{"compound": "Fe2Bi2Pb4O13", "space_group": "Imm2", "method": "PBE+U", "total magnetic moment per atom [μB/atom]": 0.4}
{"compound": "BiFe2AlO6", "space_group": "R3", "system": "shear strain of +2.4% between the [1-100] and [0001] directions", "method": "PBE", "total magnetic moment per atom [μB/atom]": 0.0}
{"compound": "Ru2Ir5Co5", "space_group": "P3m1", "system": "-1.5% (0001) biaxial strain", "method": "PBEsol", "total magnetic moment per atom [μB/atom]": 0.6}
{"compound": "LiCrS2", "space_group": "P-3m1", "system": "at the lattice parameters of LiTiS2", "method": "PBEsol", "total magnetic moment per atom [μB/atom]": 0.8}
{"compound": "WVO4", "space_group": "Cmmm", "system": "spins antiparallel between neighbouring (110) planes", "method": "PBE", "total magnetic moment per atom [μB/atom]": 0.0}
{"compound": "K2B2VO6", "space_group": "R-3m", "method": "PBE+U", "total magnetic moment per atom [μB/atom]": 0.1}
{"compound": "B2 CoFe", "method": "PBEsol", "total magnetic moment per atom [μB/atom]": 2.3, "expt.": "saturation moment per atom 2.5 μB (0 K)"}
{"compound": "SrGdCu10", "space_group": "P6/mmm", "method": "PBE", "total magnetic moment per atom [μB/atom]": 0.6}
{"compound": "Tl6CoO4", "space_group": "P42/nmc", "method": "PBE+U", "total magnetic moment per atom [μB/atom]": 0.3}
{"compound": "MnTe2", "space_group": "Pa-3", "system": "+3% biaxial strain parallel to (110), zero out-of-plane strain", "method": "PBE", "total magnetic moment per atom [μB/atom]": 1.1}
{"compound": "MnAu2", "space_group": "I4/mmm", "method": "PBE", "total magnetic moment per atom [μB/atom]": 1.3, "expt.": "saturation moment per atom 1.13 μB (tetragonal, in a saturating field, field-induced ferromagnetic state, fields up to 300 kOe, pulsed-field magnetization)"}
{"compound": "CuGaO2", "space_group": "P3m1", "system": "under 4 GPa pressure", "method": "PBEsol+U", "total magnetic moment per atom [μB/atom]": 0.0}
{"compound": "Zr3Mo2CrN6", "space_group": "P3m1", "method": "PBE", "remark": "not the ground state", "total magnetic moment per atom [μB/atom]": 0.2}
{"compound": "Sr2MnAlO6", "space_group": "P4/mmm", "system": "on the lattice of Sr2MnFeO6", "method": "PBEsol", "total magnetic moment per atom [μB/atom]": 0.2}
{"compound": "TmNiP", "space_group": "F-43m", "method": "PBEsol", "total magnetic moment per atom [μB/atom]": 0.6}
{"compound": "Ba2CoS2Br2", "space_group": "I4/mmm", "system": "spins antiparallel between neighbouring (001) planes", "method": "PBE", "remark": "doubtful", "total magnetic moment per atom [μB/atom]": 0.0}
{"compound": "CoNi", "space_group": "P4/nmm", "method": "revTPSS", "total magnetic moment per atom [μB/atom]": 1.2, "expt.": "CoNi (Fm-3m): saturation moment per atom 1.2 μB (extrapolated to 0 K and infinite field, magnetic induction)"}
{"compound": "Rb4CoAuC4", "space_group": "P-3m1", "method": "PBE", "total magnetic moment per atom [μB/atom]": 0.0}
{"compound": "Ba2ScMn3O7", "space_group": "Pmmm", "method": "r2SCAN", "total magnetic moment per atom [μB/atom]": 1.0}
{"compound": "FeCo2Ni", "space_group": "P4/mmm", "system": "at the lattice parameters of FePt2Ni", "method": "PBEsol", "total magnetic moment per atom [μB/atom]": 1.7}
{"compound": "Mn5B2Si", "space_group": "I4/mcm", "method": "LAK", "total magnetic moment per atom [μB/atom]": 1.3, "expt.": "saturation moment per atom 0.7664 μB (polycrystal, 5 K, SQUID magnetometry)"}
{"compound": "MnNi2Zn", "space_group": "Pmmm", "system": "shear strain of +1.5% between the [010] and [100] directions", "method": "r2SCAN+rVV10", "total magnetic moment per atom [μB/atom]": 1.2}
{"compound": "cubic perovskite CsMnF3", "method": "HSEsol", "total magnetic moment per atom [μB/atom]": 0.0}
{"compound": "Hf2MoTiS8", "system": "nanosheet", "method": "PBEsol", "total magnetic moment per atom [μB/atom]": 0.1}